4H-SnS2, point defect Si_Sn, 1 out of 8
functional: MS-PBEl
calculated widest band gap in the vicinity of the Fermi level: 1.409 eV
calculated energy gap between occupied and unoccupied states: 1.409 eV
observed: undoped SnS2 (4-layer polytype, P63mc): band gap = 2.22 eV (optical absorption)

Rh3Ga [Pm-3m], (1 1 1) facet, thickness t = 6.6 Å
functional: HSE12s
remark: doubtful: it includes the strain energy of another functional's geometry
specific surface energy: 1.60 J/m²

InTaO4 [C2/m], (0 0 1) facet, thickness t = 6.6 Å
functional: r2SCAN+D3(BJ)
calculated smallest direct gap: 2.978 eV

Ba2MgAu6Al [R-3m]
functional: DFT (PBEsol)
compression modulus: 63 GPa

Pt6Ge3Si [Amm2], (0 1 0) facet, thickness t = 5.2 Å
functional: BEEF-vdW
DOS within ~0.2 eV of E_F: 0.440 states/eV per atom

Sc4InAl [P-6m2], (11-20) surface, 4.9 Å film
functional: DFT (PBEsol)
DOS within ~0.2 eV of E_F: 1.877 states/eV per atom

Nb5BGe3 [P6_3/mcm]
functional: optB88-vdW
DOS within ~0.4 eV of E_F: 0.505 states/eV per atom

V5Pt4Ni [P4/mmm], (1 0 1) facet, thickness t = 5.3 Å
functional: DFT (PBEsol)
specific surface energy: 2.66 J/m²